* tetragonal K2NiO2 in I4/mmm, #139, (001) biaxial strain, ε = -1%: PET-OMat-S (machine-learned potential) lowest ω_opt(Γ) (< 0 if imaginary) 92.93 1/cm
* rhombohedral CdZnSn2O6 in R3, #146: HSE06@PBE calculated lowest direct band-gap energy E_dir 3.004 eV
* tetragonal Na2PtZn in P4/mmm, #123: SevenNet-l3i5 (machine-learned potential) single-crystal elastic constant C11 37.20 GPa, single-crystal elastic constant C12 47.95 GPa, single-crystal elastic constant C13 25.35 GPa, single-crystal elastic constant C33 134.4 GPa, single-crystal elastic constant C44 12.16 GPa
* Li3LaPBi in P3m1: GGA-PBE single-crystal elastic constant C33 94.26 GPa, single-crystal elastic constant C44 27.06 GPa, Poisson's ratio from the Hill-averaged bulk and shear moduli 0.229, polycrystalline P-wave velocity 4.004 km s⁻¹, vt (polycrystal) 2.374 km s⁻¹, Debye temperature from elastic constants 283.2 K
* high-temperature clinoenstatite (MgSiO3) in C2/c, +1% uniaxial strain along [100]: HSE06@PBE calculated lowest direct band-gap energy E_dir 6.514 eV [expt.: unstrained MgSiO3 (enstatite, Pbca): band gap 8.8 eV (300 K, normal-incidence specular reflectance)]
* tetragonal PtPd2NiSi2 in P-4m2, #115: GGA-PBE DOS near EF (about ±0.2 eV) 0.502 states/eV per atom
* monoclinic NbTa3P4 in Pm, #6, uniaxially strained by -2.4% along [100]: DFT-LDA DOS near EF (about ±0.2 eV) 0.359 states/eV per atom
* beta-indium monoselenide: r²SCAN+rVV10 calculated lowest direct band-gap energy E_dir 0.838 eV [expt.: band gap 1.28 eV]